Simulation summary

Task: estimate the DFT (PBEsol) result for osmium diselenide (space group Pnnm).
Answer: density 10.55 g/cm³, mean distance to the nearest neighbour 2.449 Å, lattice constant a 4.843 Å, lattice constant b 5.957 Å, lattice constant c 3.800 Å and mean distance from the Os site to its 6 nearest neighbours 2.461 Å

Q: What does DFT (PBEsol) give for tantalum diarsenide (space group I4/mmm)?
A: The density of states within about 0.2 eV of the Fermi level is 0.435 states/eV per atom, the mean Fermi velocity is 9.083 10⁵ m/s, the shear modulus (Hill average) is 90.94 GPa, the Young's modulus (Hill average) is 229.4 GPa, the elastic constant C11 is 269.2 GPa and the elastic constant C12 is 123.1 GPa.

Task: estimate the DFT (r2SCAN) result for B2 nickel monoaluminide (under 2.5 GPa pressure).
Answer: volume 11.6 Å³/atom
Experiment gives NiAl (Pm-3m) at ambient pressure a volume of 11.96 Å³/atom (diffraction).

Task: estimate the DFT (PBEsol) result for beta-elemental tin.
Answer: volume 26.9 Å³/atom
In experiments on Sn (I41/amd), the volume is 27.06 Å³/atom (298 K, diffraction).

Q: What does DFT-LDA give for zinc-blende CdTe (space group F-43m)?
A: The volume is 32.6 Å³/atom.
Experiment gives it a volume of 34.01 Å³/atom (diffraction).

Task: estimate the DFT (r2SCAN) result for TiTaGe2 (space group P4/mmm).
Answer: formation energy -0.26 eV/atom

Q: What does SevenNet-l3i5 (machine-learned potential) give for epsilon-hafnium(II) hydride (space group I4/mmm)?
A: The formation energy is -0.48 eV/atom.
In the lab, it shows a formation enthalpy of -132 kJ/mol.

Task: estimate the DFT (r2SCAN) result for the titanium molybdenum nitride TiMoN (space group P3m1).
Answer: density of states within about 0.2 eV of the Fermi level 0.415 states/eV per atom, mean Fermi velocity 4.967 10⁵ m/s, shear modulus (Hill average) 130.9 GPa, Young's modulus (Hill average) 333.8 GPa, elastic constant C11 457.7 GPa and elastic constant C12 107.7 GPa